Compound & Space group & System & measured & Theory & Result \\
\hline
MoSSe & P-6m2 & +1.5% biaxial strain in the (0001) plane & - & SevenNet-0+D3(BJ) (machine-learned potential) & lowest zone-centre optic mode frequency (negative when imaginary) 20.05 cm^-1 \\
demicheleite-(I) (bismuth sulfoiodide) & Pnma, no. 62 & +3% uniaxial strain along [010] & - & PBE+D3(BJ) & lowest zone-centre optic mode frequency (negative when imaginary) 26.63 cm^-1; direction-averaged optical dielectric constant 10.59; orientationally averaged refractive index in the long-wavelength limit 3.254 \\
ordered Sc0.8Al0.2N & I4/mmm, no. 139 & - & - & PBE & lowest zone-centre optic mode frequency (negative when imaginary) -90.79 cm^-1 \\
BAl2N3 & P3m1, no. 156 & - & - & PBE & lowest zone-centre optic mode frequency (negative when imaginary) 178.0 cm^-1; direction-averaged optical dielectric constant 4.813 \\
B2 ruthenium aluminide & Pm-3m, no. 221 & +2.4% biaxial strain in the (001) plane & - & PBEsol & lowest zone-centre optic mode frequency (negative when imaginary) 299.9 cm^-1 \\
rutile (titanium dioxide) & - & -1.6% uniaxial strain along [001] & unstrained TiO2 (rutile, P42/mnm): electronic permittivity = 7.37 (weighted mean over directions), refractive index = 2.9 (larger of the two principal indices) & PBE+D3(BJ)-ATM & lowest zone-centre optic mode frequency (negative when imaginary) 73.98 cm^-1; direction-averaged optical dielectric constant 7.729; orientationally averaged refractive index in the long-wavelength limit 2.780 \\
lead indium tantalate (Pb2InTaO6) & I4/m, no. 87 & - & - & MACE-MPA-0 (machine-learned potential) & lowest zone-centre optic mode frequency (negative when imaginary) -79.38 cm^-1 \\
TiNbRu2 & P4/mmm, no. 123 & - & - & PET-MAD-S 1.6 (machine-learned potential) & lowest zone-centre optic mode frequency (negative when imaginary) 123.6 cm^-1 \\
MoWS4 & P-6m2 & +1% biaxial strain in the (0001) plane, other dimensions held & - & PBE+D3(BJ) & lowest zone-centre optic mode frequency (negative when imaginary) 31.14 cm^-1 \\
Cd3S2Se & P3m1 & -2% biaxial strain in the (0001) plane & - & PET-MAD-S 1.6+D3(BJ) (machine-learned potential) & lowest zone-centre optic mode frequency (negative when imaginary) 28.50 cm^-1 \\
ordered Sn0.25Si0.75C & P-43m, no. 215 & +0.5% uniaxial strain along [111] & - & PET-MAD-S 1.6 (machine-learned potential) & lowest zone-centre optic mode frequency (negative when imaginary) 232.0 cm^-1 \\
Cd6ZnS7 & I-4m2, no. 119 & - & - & Stillinger-Weber (force field) & lowest zone-centre optic mode frequency (negative when imaginary) 43.72 cm^-1 \\
CaBe2As2 & P-3m1, no. 164 & +2% uniaxial strain along [0001] & - & PET-OMAD-S+D3(BJ) (machine-learned potential) & lowest zone-centre optic mode frequency (negative when imaginary) 95.20 cm^-1 \\
MgHgZn2Te4 & P-4m2, no. 115 & -2.25% uniaxial strain along [100], other dimensions held & - & r2SCAN & lowest zone-centre optic mode frequency (negative when imaginary) 24.91 cm^-1 \\
K2NaCl3 & P-3m1, no. 164 & +0.75% biaxial strain in the (0001) plane & - & PBEsol & lowest zone-centre optic mode frequency (negative when imaginary) 75.96 cm^-1; direction-averaged optical dielectric constant 2.449; orientationally averaged refractive index in the long-wavelength limit 1.565; signed birefringence (n_ε − n_ω) 0.003 \\
TiMoN2 & P-6m2, no. 187 & - & - & r2SCAN & lowest zone-centre optic mode frequency (negative when imaginary) 107.8 cm^-1 \\
beta-TaNO & P21/c & - & - & LDA & lowest zone-centre optic mode frequency (negative when imaginary) 135.6 cm^-1 \\
CuAu-ordered Ga0.5Al0.5N & - & -3% uniaxial strain along [001] & Ga0.5Al0.5N (alloy, P63mc): electronic permittivity = 4.4 (film, in the basal plane, infrared ellipsometry) & PBE & lowest zone-centre optic mode frequency (negative when imaginary) 257.0 cm^-1; direction-averaged optical dielectric constant 5.212; orientationally averaged refractive index in the long-wavelength limit 2.283; signed birefringence (n_ε − n_ω) -0.011 \\
Ti2Ga & P63/mmc & at 5 GPa & - & LDA & lowest zone-centre optic mode frequency (negative when imaginary) 110.6 cm^-1 \\
Al2Rh & P4/mmm, no. 123 & +4.5% shear strain between [100] and [001] & - & PET-OMat-S (machine-learned potential) & lowest zone-centre optic mode frequency (negative when imaginary) 170.0 cm^-1 \\
InGa3TeSe3 & P3m1, no. 156 & at 3 GPa & - & MACE-MPA-0+D3(BJ) (machine-learned potential) & lowest zone-centre optic mode frequency (negative when imaginary) 15.35 cm^-1 \\
Ti3CN2 & P-3m1, no. 164 & - & - & CHGNet 0.3.0 (machine-learned potential) & lowest zone-centre optic mode frequency (negative when imaginary) 119.3 cm^-1 \\
Cd2BeSSe2 & I-4m2, no. 119 & - & - & r2SCAN & lowest zone-centre optic mode frequency (negative when imaginary) 45.80 cm^-1; direction-averaged optical dielectric constant 5.912; orientationally averaged refractive index in the long-wavelength limit 2.431 \\
alpha-magnesium antimonide & - & -0.5% biaxial strain in the (11-20) plane & - & r2SCAN & lowest zone-centre optic mode frequency (negative when imaginary) 77.79 cm^-1 \\